According to PBE0, a vacancy–F defect pair (Vac$_\text{Si}$–F$_\text{O}$) in sinoite (Si$_2$N$_2$O) has a transition level above valence band (-1/-2) of 3.18 eV. At the DFT (r2SCAN) level, the (010) face of dysprosium iridium boride (DyIr2B2) (Fddd, No. 70) (top layer B, then DyIr2) shows a tensile surface stress averaged over directions of 2.6 N/m. At the r²SCAN with HSE06 band edges level, S-site N (N$_\text{S}$) in BiRhS (P2$_1$3) (in the growth that favours it most) shows a formation energy with Fermi level at valence band top (charge +1) of 3.18 eV, a formation energy with Fermi level at valence band top (charge 0) of 3.58 eV and a formation energy with Fermi level at valence band top (charge -1) of 4.05 eV. At the DFT (r2SCAN) level, a neutral Zr vacancy defect (Vac$_\text{Zr}$) in HfZrO$_4$ (Cmmm) (Zr-rich) shows a unrelaxed formation energy of 19.21 eV and a change of net moment of 2 μB. At the DFT (r2SCAN) level, K$_2$NaTlF$_6$ (100) (Fm$\bar{3}$m) (top layer a half layer of K$_2$F$_2$, then NaTlF$_4$, from the bulk band edges) shows an electron affinity of 2.86 eV. According to r²SCAN+U, Ca$_2$MnTa$_2$O$_8$ (110) (C2/c) (top layer CaO, then O) has a computed gap at face of 2.94 eV. At the DFT (r2SCAN) level, SrSnO$_3$ (121) (Imma) (top layer 2 O, then O) shows a filled surface states above valence top of 0.42 eV, an empty surface states below conduction bottom of 0.25 eV and a tensile surface stress averaged over directions of 0.7 N/m. At the DFT (r2SCAN) level, SnGe$_7$ (110) (P$\bar{4}$3m) (top layer 4 Ge, then SnGe$_3$ and, on the other side, top layer SnGe$_3$, then 4 Ge) shows a mean surface energy of 1.05 J/m² and a mean tensile surface stress averaged over directions of 0.4 N/m. At the r²SCAN with HSE06 band edges level, antisite La on the Pd sublattice (La$_\text{Pd}$) in LaPdSbO$_6$ (P312) (remark: further charges may be stable) shows a unpaired electrons (charge 0) of 1 and a unpaired electrons (charge -1) of 0.00. According to DFT (r2SCAN), CuAgGa$_4$ (100) (P4/mmm) (top layer a half layer of AgGa$_2$, then CuGa$_2$) has an outer atoms move out from slab middle (Ag) of -0.46 Å and an outer atoms move out from slab middle (Ga) of -0.48 Å. According to DFT (r2SCAN), Na$_3$NbS$_4$ (010) (Fdd2) (top layer S, then NaS$_3$, from the bulk band edges) has an electron affinity of 3.96 eV. According to r²SCAN+rVV10 with HSE06 band edges, As-site Sn (Sn$_\text{As}$) in As$_2$Se$_2$S (C2/m) (site 4i at 0.11 0 0.42, in the growth that favours it most) has a formation energy with Fermi level in mid gap of 0.32 eV. At the hybrid DFT (HSE06) level, N on O's site next to interstitial H in HfSiO4 (I41/amd) (remark: N_O–H_i(-2) is lower with its parts further apart) shows a binding energy (positive if they attract) (Fermi level at the conduction band's bottom) of -0.48 eV. At the RPA+ on HSE06's orbitals level, P$_\text{i}$ migration in HfO$_2$ (polar orthorhombic, singly negative) (remark: this method missed its lab check) shows a migration barrier (along [1 0 0]) of 0.69 eV. According to DFT (r2SCAN), a dilute Se solute in CrGe (P2$_1$3) (remark: it replaces Ge) has a heat of solution at saturation of 1.40 eV and a change of volume of 6.6 Å³ per solute atom. According to r²SCAN+rVV10, CsSbS$_2$ (110) (P2$_1$/c) (top layer Cs, then S) has a computed gap at face of 2.15 eV. According to DFT (r2SCAN), a neutral Zn vacancy defect (Vac$_\text{Zn}$) in Zn$_3$Mo$_2$O$_9$ (P2$_1$/m) (site 2a at 0 0 0, Zn-rich) has a unrelaxed formation energy of 6.88 eV and a change of net moment of 2 μB. According to r²SCAN with HSE06 band edges, Fe on Zn's site in NaZnP (P4/nmm) (in the growth that favours it most) has a formation energy with Fermi level in mid gap of 0.64 eV. According to DFT (r2SCAN), skutterudite IrP$_3$ (110) (Im$\bar{3}$) (top layer 2 P, then Ir$_2$P$_2$, from the bulk band edges) has an ionization energy of 4.60 eV. At the hybrid DFT (HSE06) level, AuSeO$_3$ (001) (P$\bar{1}$) (top layer a half layer of Au, then O, from the bulk band edges) shows an electron affinity of 5.10 eV. According to DFT (r2SCAN), ZrFeSi (001) (Pnma) (top layer Zr, then Si) has a surface energy of 2.47 J/m2. At the DFT (r2SCAN) level, La$_3$Cu$_2$Al$_3$ (100) (Cmcm) (top layer La$_3$Cu$_2$Al$_3$, then La$_3$Cu$_2$Al$_3$) shows a surface energy of 1.02 J/m2. At the DD-RSH-CAM level, O-site F (F$_\text{O}$) in SrSeO$_4$ (P2$_1$/c) (site 4e at 0.33 0.61 0.02) shows a transition level above valence band (+1/-1) of 4.74 eV and a transition level below conduction band (+1/-1) of 3.91 eV. At the r²SCAN with HSE06 band edges level, an O vacancy defect (Vac$_\text{O}$) in α-Bi$_2$O$_3$ (site 4e at 0.28 0.2 0.21) (remark: further charges may be stable) shows a zero phonon line (hole capture at charge 0) of 2.07 eV, a relaxation energy (hole capture at charge 0) of 0.75 eV, a mean phonon energy (hole capture at charge 0) of 30 meV, a lower bound on the Huang Rhys factor (hole capture at charge 0) of 24.8, a classical barrier to nonradiative capture (hole capture at charge 0) of 0.58 eV and an emission peak if radiative (hole capture at charge 0) of 1.32 eV. According to DFT (r2SCAN), Fe$_3$AlSi$_2$ (103) (P4/mmm) (top layer Fe$_3$AlSi$_2$, then Fe$_3$AlSi$_2$) has a work function of 4.84 eV. At the r²SCAN+rVV10 level, Ag$_2$CdSnSeS$_3$ (11$\bar{2}$) (Cm) (top layer Se, then Sn, from the bulk band edges) shows an electron affinity of 5.13 eV. At the hybrid DFT (HSE06) level, Mn$_\text{i}$ migration in La$_2$O$_3$ (P$\bar{3}$m1) (hexagonal, doubly positive, unpaired electrons: 5) (remark: The lowest form's or the saddle's largest moves, in the smaller cell and then in HSE06, add up to over 0.8 Å, so HSE06's value is less sure) shows a migration barrier (within the (0 0 1) plane) of 0.53 eV. At the hybrid DFT (HSE06) level, the (010) surface of SrAl2S4 (Fddd) (ending in S over 2 Sr, from the bulk band edges) shows an ionization energy of 5.94 eV. At the DFT (r2SCAN) level, the (100) surface of Sc8CoCu2 (C2/m) (ending in Sc over Cu) shows a tensile surface stress averaged over directions of -0.5 N/m. At the hybrid DFT (HSE06) level, Cu$_2$Ga$_2$TeS$_3$ (11$\bar{1}$) (C2) (top layer Ga, then 2 S, from the bulk band edges) shows an electron affinity of 4.06 eV. At the hybrid DFT (HSE06) level, O-site N (N$_\text{O}$) in X2-Y$_2$SiO$_5$ (C2/c) (site 8f at 0.09 0.5 0.14) shows a zero phonon line (electron capture at charge 0) of 3.88 eV, a relaxation energy (electron capture at charge 0) of 1.29 eV, a mean phonon energy (electron capture at charge 0) of 69 meV, a lower bound on the Huang Rhys factor (electron capture at charge 0) of 18.7, a classical barrier to nonradiative capture (electron capture at charge 0) of 1.30 eV and an emission peak if radiative (electron capture at charge 0) of 2.59 eV. Experimentally, W (bcc, Im-3m) has a work function of 5.25 eV ((110) face, thermionic emission). At the DFT (r2SCAN) level, W (110) (Pm$\bar{3}$n) (top layer a half layer of W, then W) shows a work function of 4.63 eV.